## triclinic InWO4 (space group P-1, #2)
r²SCAN+rVV10 results
formation energy per atom: -2.1 eV per atom

## PrPt3Cu2 (space group P6/mmm)
RPBE results
remark: +1.25 eV on another face
E_ads(O) − E_ads(CO) (RPBE): 1.618 eV

## L21 Co2TiSi, (110) face
RPBE results
DFT-RPBE adsorption energy E_ads of Cl: -1.778 eV

## tetragonal ordered Mg0.5Hg0.5SiP2 (space group I-4, #82)
HSE results
calculated minimum vertical gap between the valence and conduction bands: 2.21 eV
calculated SOC-corrected band gap: 2.19 eV
ρ_calc: 4.02 g/cm^3
energy relative to competing phases: -5 meV per atom

## La2BiTe (space group I41/amd)
HSE06 with spin-orbit coupling results
SOC-induced band gap narrowing (HSE06): 0.00 eV

## C15 ScAl2 (space group Fd-3m)
r²SCAN+rVV10 results
net magnetization: 0.0 μB/atom

## Y3Fe5O12 (space group Ia-3d), (110) surface
r²SCAN+U results
surface energy per unit area: 1.9 J/m²

## orthorhombic W2Si (space group Fddd, #70), reaction: uptake_O2
the RPA on a reaction (on r²SCAN's orbitals, with some energies from r²SCAN) results
remark: from its rivals
RPA-calculated energy liberated on incorporation of O2: 8.83 eV per molecule

## delafossite PrCuO2
HSE results
V/N: 18 Å³ per atom
experiment: volume = 17.34 Å³/atom (diffraction)

## SrIn2S4 (space group Pnma)
HSE06 with spin-orbit coupling results
calculated VBM–CBM gap: 2.4 eV

## cubic Pd5Se8 (space group F-43m, #216), (311) face
r²SCAN results
surface energy per unit area: 0.5 J/m²

## tetragonal ScPd4Au4 (space group I4/mmm, #139)
r²SCAN results
modulus of elasticity in shear: 51 GPa
Young's modulus: 139 GPa

## monoclinic Zr5N3 (space group C2/c, #15)
r²SCAN results
bulk modulus: 186 GPa

## tetragonal CaMg7Ni16O32 (space group I-42m, #121)
r²SCAN+U results
net magnetization: 0.3 μB/atom

## cubic perovskite SrTaO3 (space group Pm-3m), (210) surface
r²SCAN results
surface energy per unit area: 1.2 J/m²

## orthorhombic Hf4CuN2 (space group Cmcm, #63)
r²SCAN results
formation energy of the most stable exchange antisite pair: 4.38 eV

## monoclinic AgMg2InS4 (space group Cm, #8)
r²SCAN results
ρ_calc: 3.52 g/cm^3
energy relative to competing phases: 37 meV per atom
cohesive energy of the solid: 3.64 eV per atom

## BaCaMg2P2F2 (space group P4/nmm)
r²SCAN results
formation energy per atom: -2.3 eV per atom

## BaZnBiAs (space group I4/mmm)
r²SCAN+rVV10 results
ρ_calc: 7.19 g/cm^3
energy relative to competing phases: 41 meV per atom
cohesive energy of the solid: 3.17 eV per atom
electronic DOS g(EF): 0.12 per eV per atom

## orthorhombic Ti3MoRh (space group Cmcm, #63)
r²SCAN results
bulk modulus: 140 GPa

## triclinic Ba16Co15TiO48 (space group P-1, #2)
r²SCAN+U results
V/N: 13 Å³ per atom

## rock-salt ScN (space group Fm-3m)
r²SCAN, for its lowest face results
specific surface energy: 1.36 J/m²
surface ionization energy: 3.69 eV

## orthorhombic TlMgCl3 (space group Pnma, #62)
HSE results
calculated minimum vertical gap between the valence and conduction bands: 5.30 eV

## tetragonal CuInSiTe4 (space group I-4, #82)
HSE results
calculated VBM–CBM gap: 1.8 eV

## tetragonal TiPd3In (space group P4/mmm, #123)
r²SCAN results
modulus of elasticity in shear: 39 GPa
Young's modulus: 109 GPa

## orthorhombic Y2Co2Al (space group Immm, #71)
r²SCAN results
γ (most stable face and termination): 0.88 J/m²
work function of the most stable termination of the lowest-energy surface: 2.90 eV

## tetragonal SrH(OH) (space group P4/nmm, #129)
r²SCAN+U ΔSCF, scaled to measurement results
estimated energy of the first Ce³⁺ 4f–5d absorption band: 3.58 eV

## Pd3Sn4 (space group C2/m)
r²SCAN results
formation energy per atom: -0.4 eV per atom

## hexagonal W2N (space group P6_3/mmc, #194), (10-10) face
r²SCAN results
E_vac − EF: 4.9 eV

## orthorhombic Co7Ge (space group Pmm2, #25), double counting: fixed, kelvin: 600
r²SCAN+DMFT at 600 K with a fixed double counting, paramagnetic results
band gap of the paramagnetic state from DMFT: 0.0 eV

## SrPd4Pb2 (space group I4/mcm)
r²SCAN results
ρ_calc: 10.31 g/cm^3
energy relative to competing phases: -6 meV per atom
cohesive energy of the solid: 3.90 eV per atom
electronic DOS g(EF): 0.43 per eV per atom

## ZrCo7Pd24 (space group Pm-3m)
r²SCAN results
remark: the magnetic order is undecided
net magnetization: 0.1 μB/atom